Calculated properties

cubic InPd (space group Pm$\bar{3}$m, No. 221) / DFT (LDA) / volume per atom 16.6 Å³ per atom
gamma-PbCsI$_{3}$ / DFT-PBE / ΔH$_{f}$ -1.04 eV per atom; vs expt.: formation enthalpy -538.9 kJ/mol (solution calorimetry in DMSO)
filled skutterudite Ru$_{4}$PrP$_{12}$ / r2SCAN+rVV10 / ΔH$_{f}$ -0.76 eV per atom
rhombohedral CrBr$_{3}$ / RPBE (remark: it relaxed far from the starting structure) / spin contribution to the Cr magnetic moment 2.87 μB; vs expt.: ordered moment 2.74 μB (rhombohedral layered, for Cr, 6 K, neutron powder diffraction)
Os (space group P63/mmc) / r2SCAN0 / volume per atom 13.7 Å³ per atom; vs expt.: volume 13.99 Å³/atom (diffraction)
K2AgIn3Se6 (space group C2/c) / SCAN / a-axis lattice constant 11.744 Å / b-axis length 11.726 Å / unit-cell edge length c 21.345 Å / lattice angle β 98.17 deg
Ba3Sr2Ti5O15 (space group C2/m) / AM05 / volume per atom 12.3 Å³ per atom
SrB6 (space group Pm-3m) / RPBE / a-axis lattice constant 4.228 Å; vs expt.: a = 4.19 Å (cubic hexaboride)
mixed-valence perovskite AuCsCl$_{3}$ / r2SCAN+D4 / a-axis lattice constant 7.403 Å / unit-cell edge length c 10.904 Å; vs expt.: a = 7.495, c = 10.88 Å (tetragonal distorted perovskite, powder X-ray diffraction)
alpha-MoZnO$_{4}$ / BLYP / high-frequency dielectric constant 3.53
LuSi (space group Cmcm) / DFT-PBEsol / ΔH$_{f}$ -0.86 eV per atom
orthorhombic InYBa$_{2}$Se$_{5}$ (space group Cmc2$_{1}$, No. 36), lattice parameters and atomic positions from r2SCAN+rVV10 / r2SCAN0 / calculated E$_{g}$ 2.96 eV; vs expt.: band gap 2.31 eV (powder, diffuse reflectance)
γ-CuI (space group F$\bar{4}$3m, No. 216) / DFT (LDA) / B$_{0}$ 56 GPa; vs expt.: bulk modulus 35.5 GPa
orthorhombic Tl$_{3}$AsS$_{4}$ (space group Pnma, No. 62) / vdW-DF2 / ΔH$_{f}$ -0.39 eV per atom
orthorhombic SnSr$_{2}$S$_{3}$F$_{2}$ (space group Pnma, No. 62) / OFR2 / a-axis lattice constant 5.909 Å / b-axis length 18.779 Å / unit-cell edge length c 5.901 Å; vs expt.: a = 5.936, b = 18.842, c = 5.949 Å (diffraction, on the paper's own axes)
LaAgSb2 (space group P4/nmm) / r2SCAN+rVV10, corrected for spin-orbit coupling / ΔH$_{f}$ -0.86 eV per atom
rocksalt CaTe (space group Fm$\bar{3}$m, No. 225) / HSEsol / ΔH$_{f}$ -1.86 eV per atom; vs expt.: formation enthalpy -263.6 kJ/mol (B1, 298.15 K)
tetragonal Au$_{2}$LaGe$_{2}$ (space group I4/mmm, No. 139) / rVV10 / ΔH$_{f}$ -0.56 eV per atom
Bi12TiO20 (space group I23) / rVV10 / volume per atom 16.6 Å³ per atom; vs expt.: volume 16.09 Å³/atom (293 K, diffraction)
klockmannite CuSe (space group P6$_{3}$/mmc, No. 194) / PET-MAD (a learned potential that was trained on r2SCAN), at its own relaxed structure and not DFT's / ΔH$_{f}$ -0.18 eV per atom; vs expt.: formation enthalpy -39.6 kJ/mol (at 298 K, by calorimetry)
monoclinic Al$_{4}$CaO$_{7}$ (space group C2/c, No. 15) / DFT-r2SCAN / ΔH$_{f}$ -3.30 eV per atom; vs expt.: formation enthalpy -3992.8 kJ/mol (298 K)
rhombohedral Tl$_{3}$AsSe$_{3}$ (space group R3m, No. 160) / SCAN / B$_{0}$ 20 GPa
cubic In$_{2}$Au (space group Fm$\bar{3}$m, No. 225) / DFT-PBE / stiffness matrix element C33 76.7 GPa / stiffness matrix element C44 19.4 GPa / stiffness matrix element C66 19.4 GPa
YbTe (space group Fm-3m) / revPBE / rigidity modulus μ of the isotropic aggregate 25.1 GPa / polycrystalline Young's modulus E 60.4 GPa / ν (polycrystalline) 0.201 / stiffness matrix element C11 86.5 GPa / stiffness matrix element C12 7.3 GPa / stiffness matrix element C13 7.3 GPa
tetragonal Th$_{3}$Si$_{2}$ (space group P4/mbm, No. 127) / r2SCAN0 / ΔH$_{f}$ -0.80 eV per atom; vs expt.: formation enthalpy -279.6 kJ/mol, or -0.5796 eV/atom (298 K)
monoclinic InBr$_{3}$ (space group C2/m, No. 12) / DFT-PBEsol / ΔH$_{f}$ -0.83 eV per atom; vs expt.: formation enthalpy -1.053 eV/atom (298 K)
inverse spinel Fe$_{2}$MgO$_{4}$ (space group Imma, No. 74) / B3LYP (remark: the highest of several in any direction) / ω$_{LO}$(q → 0) 707 cm-1
orthorhombic SnZrS$_{3}$ (space group Pnma, No. 62) / r2SCANh / calculated smallest valence-to-conduction band separation at the same k-point 1.76 eV; vs expt.: band gap 1.21 eV (powder, optical measurement)
tetragonal AgTlTe$_{2}$ (space group I$\bar{4}$m2, No. 119) / DFT-HSE06 / a-axis lattice constant 3.597 Å / unit-cell edge length c 17.920 Å; vs expt.: a = 3.92, c = 15.22 Å (298 K)
half-Heusler CoZrSb (space group F$\bar{4}$3m, No. 216) / DFT-HSE06 / a-axis lattice constant 6.029 Å; vs expt.: a = 6.068 Å (MgAgAs type (half-Heusler))
tolbachite (CuCl$_{2}$) / r2SCAN+D4 / spin contribution to the Cu magnetic moment 0.57 μB; vs expt.: ordered moment 0.5 μB (for Cu, at 2 K, by neutron diffraction, on a powder)
chalcopyrite ZnSnAs2 (space group I-42d) / HSE06+D3 / rigidity modulus μ of the isotropic aggregate 36.7 GPa / polycrystalline Young's modulus E 93.5 GPa / ν (polycrystalline) 0.273 / stiffness matrix element C11 99.7 GPa / stiffness matrix element C12 52.9 GPa / stiffness matrix element C13 52.7 GPa; vs expt.: Young's modulus 97.7 GPa